Calculated properties

According to r2SCAN+rVV10, Cs2InCl4 [No. 65] has a formation energy from the elements of -1.92 eV/atom.

According to r2SCAN, orthorhombic Y2TiO5 [Pnma] has an ε_s of 14.8.

According to r2SCAN, BeB2P3 [No. 44] has a calculated density of 2.70 g/cm^3, an energy relative to competing phases of 127 meV per atom, a cohesive energy of 4.70 eV/atom and a Fermi-level density of states of 0.16 per eV per atom.

According to r2SCAN, Pd3Pt5P [No. 63] has an imaginary part of the interband dielectric function averaged over 800–2500 nm of 72.0, a spectrally averaged (700–1350 nm) volume-normalised absorption of a small nanosphere in water of 3.1 μm² per μm³ and a spectrally averaged (400–700 nm) volume-normalised absorption of a small nanosphere in water of 15.0 μm² per μm³.

At the HSE06 level, SrAl2As2 [No. 194] shows a theoretical lowest direct bandgap of 1.42 eV.

At the r2SCAN+rVV10 level, 4H-PbI2 [P63mc] shows a theoretical lowest direct bandgap of 2.59 eV. Experiment gives PbI2 (P63mc) an optical gap of 2.55 eV (nanostructure, 4 nm, 4 K, exciton photoluminescence peak wavelength).

According to vdW-DF-cx, Li2BaGeS4 [No. 121] has a V/N of 22.0 Å³ per atom.

At the r2SCAN level, Na3ZrSbO6 [R-3c] shows a magnetization M of 0.00 Bohr magnetons per atom.

At the r2SCAN level, TiTcSi4 [No. 65] shows a calculated density of 5.39 g/cm^3, a cohesive energy of 5.39 eV/atom and a Fermi-level density of states of 0.352 per eV per atom.

At the linear response in PBEsol, with spin-orbit coupling level, B2 ThTe shows an electron-phonon coupling constant λ including spin-orbit coupling of 0.11.

At the r2SCAN+rVV10 level, InSe [No. 58] shows a V/N of 26.3 Å³ per atom.

At the r2SCAN level, BaZnGeSe4 [No. 23] shows a calculated density of 4.80 g/cm^3, an energy relative to competing phases of 8 meV per atom and a cohesive energy of 3.62 eV/atom. In the lab, BaZnGeSe4 (orthorhombic) shows a density of 4.897 g/cm³ (calculated from X-ray cell).